DFT results

When Li16Nb2N8O (R-3, #148) ((11-20)-plane biaxial strain: -1.5%) is calculated with PBE, the volume is 9.5 Å³ per atom.

In the lab, CaF2 (Fm-3m) shows a volume of 13.59 Å³/atom (298 K, diffraction). We ran PBEsol on calcium difluoride (Fm-3m, #225) and found that its volume is 13.3 Å³ per atom.

We ran PET-OMat-S+D3(BJ) (machine-learned potential) on ordered In0.4Ga0.6P0.8As0.2 (Imm2, #44) and found that its volume is 22.8 Å³ per atom.

When MoSi2-type Au2Al (I4/mmm, #139) (at p = 16 GPa) is calculated with SevenNet-0 (machine-learned potential), the volume is 15.4 Å³ per atom.